Simulation summary

CaCu₅ [P6/mmm] was studied in GGA-PBEsol, where its atomic volume equals 14 Å³/atom.
AuCu₂In [P3m1] was studied in r²SCAN, where its atomic volume equals 16 Å³/atom.
Within LDA, ordered Al₀.₅In₀.₅Sb [P4̄m2] is found to have an atomic volume of 31 Å³/atom.
Within GFN1-xTB (tight binding), cubic BAs [F4̄3m] ((001) in-plane biaxial strain of -2.4%) is found to have an atomic volume of 13 Å³/atom. Experimentally, unstrained BAs (F-43m) has a volume of 13.63 Å³/atom (diffraction).
L12 Pt3Sn [Pm-3m] (at 8 GPa) was studied in PET-OMAD-S (machine-learned potential), where its atomic volume equals 15 Å³/atom. In the lab, Pt3Sn (Pm-3m) at ambient pressure shows a volume of 16.00 Å³/atom (diffraction).
TaSbS₂ [P6̄m2] was studied in r²SCAN, where its atomic volume equals 21 Å³/atom.
LiAg7 [Fm-3m] was studied in GGA-PBEsol, where its atomic volume equals 16 Å³/atom.
Within LDA, hexagonal CdSe (at 1 GPa) is found to have an atomic volume of 27 Å³/atom. In experiments on CdSe (P63mc) at ambient pressure, the volume is 28.05 Å³/atom (diffraction).
fluorite-type SrCl₂ [Fm3̄m] (-4.5% strain applied along the [111] axis) was studied in PET-OMat-S (machine-learned potential), where its atomic volume equals 29 Å³/atom. Measurements on unstrained SrCl2 (Fm-3m) find a volume of 28.23 Å³/atom (diffraction).
RbLaSe2 [R-3m] was studied in LDA, where its atomic volume equals 32 Å³/atom. Experimentally, it has a volume of 33.60 Å³/atom (153 K, diffraction).
Within PET-MAD-S 1.6+D3(BJ) (machine-learned potential), TiSiC₂ [R3m] ((0001) in-plane biaxial strain of +1%) is found to have an atomic volume of 12 Å³/atom.
Ti2CGe MAX phase [P63/mmc] (+0.75% uniaxial strain along [0001]) was studied in MACE-MPA-0 (machine-learned potential), where its atomic volume equals 13 Å³/atom.
Mg3NF3 [Pm-3m] (+2.4% biaxial strain in the (111) plane) was studied in GGA-PBEsol, where its atomic volume equals 11 Å³/atom. In experiments on unstrained Mg3NF3 (Pm-3m), the volume is 10.71 Å³/atom (diffraction).
Within AM05, CdIrSi₃ [I4mm] is found to have an atomic volume of 16 Å³/atom.
Ag₃Cu₃Sn₂ [P6̄m2] was studied in MACE-MPA-0 (machine-learned potential), where its atomic volume equals 17 Å³/atom.
Within MACE-MPA-0 (machine-learned potential), Cs₂AgSbCl₆ double perovskite [Fm3̄m] is found to have an atomic volume of 32 Å³/atom. In the lab, it shows a volume of 30.32 Å³/atom (213 K, diffraction).